Calculated properties

1. orthorhombic Ge2MnNiTi2 in Pmn21, #31: r2SCAN+rVV10 formation enthalpy -0.6 eV/atom
2. Ti2Cr2AlC3 in P63/mmc, double counting: fixed, bands: pbesol, kelvin: 600: PBEsol+DMFT at 600 K with a fixed double counting, paramagnetic calculated paramagnetic-phase band gap from dynamical mean-field theory 0.0 eV, DMFT mass enhancement 1.61, linear specific-heat coefficient γ (DMFT, per f.u.) 18.3 mJ/(mol K²), largest persistent on-site moment along one axis in the paramagnetic DMFT solution 0.67 μB, maximum root-mean-square z component of the instantaneous local moment in DMFT 2.03 μB
3. monoclinic Au2CuGeP2 in Cc, #9: r2SCAN+rVV10 formation enthalpy 0.0 eV/atom
4. triclinic Ca3O5Ti in P1, #1: r2SCAN calculated smallest valence-to-conduction band separation at the same k-point 4.13 eV
5. monoclinic AuMnNbSiSn in C2/m, #12: r2SCAN largest local moment 3.68 μB, saturation magnetic polarisation Js 0.00 T, magnitude of the spin polarization at the Fermi level 0.00 %, FM stabilisation energy against the most favourable competing order -24 meV per magnetic atom
6. hexagonal AlB2FeRe4 in P-6m2, #187: r2SCAN formation enthalpy -0.1 eV/atom
7. monoclinic CsFeMoO5 in P21, #4: HSE06 magnetization M 0.0 μB per atom
8. pyrite-type NiS2: r2SCAN rigidity modulus 70 GPa, Young's modulus E 168 GPa
9. trigonal As2AuPaTh2 in P-3m1, #164: r2SCAN+rVV10 calculated energy band gap 0.0 eV
10. monoclinic AgPt2S3 in C2/m, #12: r2SCAN density ρ 8.72 g cm⁻³, E_hull (compound itself excluded from the hull) 18 meV atom⁻¹
11. BiZn23Fe3O30 in Cm: r2SCAN+U density ρ 5.84 g cm⁻³, E_hull (compound itself excluded from the hull) 28 meV atom⁻¹
12. Ac2Cu2O5 in Pbam: r2SCAN linear response T_N^MFA (linear response) 425 K
13. orthorhombic B2K3Nb2O12Os in Ima2, #46: HSE06 calculated energy band gap 2.0 eV
14. tetragonal O2Te in P-421m, #113: r2SCAN+D4 atomic volume 17 Å3/atom; vs experimental value: O2Te (P41212): volume 14.66 Å³/atom (diffraction)
15. monoclinic CrInS5Zn2 in P21/c, #14: r2SCAN+rVV10 atomic volume 21 Å3/atom
16. triclinic CrP4Sn3 in P-1, #2: r2SCAN+rVV10 largest local moment 1.80 μB, saturation magnetic polarisation Js 0.00 T, magnitude of the spin polarization at the Fermi level 0.00 %, FM stabilisation energy against the most favourable competing order -22.6 meV per magnetic atom